Simulation summary

According to GFN1-xTB (tight binding), Pb6SnSTe6 (space group R3m) has a volume per atom of 28 A^3/atom. According to SevenNet-l3i5 (machine-learned potential), C15 HfNi2 (space group Fd-3m) has a volume per atom of 14 A^3/atom. Experiment gives it a volume of 13.72 Å³/atom (diffraction). At the r2SCAN+rVV10 level, C22H12S4 (space group P-1) (P = 2 GPa) shows a theoretical E_g of 1.5 eV. At the DFT-r2SCAN level, ZnRhF6 (space group P-3) shows a heat of formation of -1.9 eV/atom. According to DFT-r2SCAN, Ru3NiGa4 (space group R-3m) has a volume per atom of 13 A^3/atom. According to PET-MAD-S 1.6 (machine-learned potential), Cu2CdSnTe4 (space group Pmm2) has a bulk modulus B_0 of 46 GPa. According to DFT (LDA), V2Mn3CoGe2 (space group R3m) (remark: doubtful: the average over energy may be far from the value at the Fermi level itself, and can even change the other way) has a DOS within ~0.2 eV of E_F of 0.356 states/eV per atom. At the DFT-HSE06 level, tetragonal perovskite SrRuO3 (space group I4/mcm) (P = 3 GPa) shows a theoretical E_g of 0.0 eV. Experiment gives SrRuO3 (phase not stated) at ambient pressure a band gap of 0 eV (metallic, no gap). According to vdW-DF3-opt1, NaPb2GaO4 (space group I-42m) (lattice parameters set to NaCd2GaO4 values) has a theoretical E_g of 0.9 eV. At the DFT-HSE06 level, Sr2ScNbO6 (space group Fm-3m) shows a heat of formation of -3.3 eV/atom. According to BLYP, LiHfPd2 (space group Fm-3m) has an elastic tensor component C44 of 18.69 GPa and a ν_VRH of 0.424. According to mBEEF, LaAu2CdGa2 (space group P-3m1) (+1.5% [0001] uniaxial strain) has a DOS within ~0.2 eV of E_F of 0.473 states/eV per atom. According to DFT-HSE06, PtFe5 (space group C2/m) (no spin) has a DOS within ~0.2 eV of E_F of 0.590 states/eV per atom and a total energy with respect to the ferromagnetically initialised solution of 2205 meV per Fe atom. At the PET-OMAD-S (machine-learned potential) level, MgHgSn2P4 (space group I-4) shows a bulk modulus B_0 of 61 GPa. At the DFT (LDA) level, CS2 (space group P42/mnm) shows a volume per atom of 23 A^3/atom. According to DFT-r2SCAN, PbSbSe2I (space group C2/m) (P = 6 GPa) has a m_e* of 0.25 m0.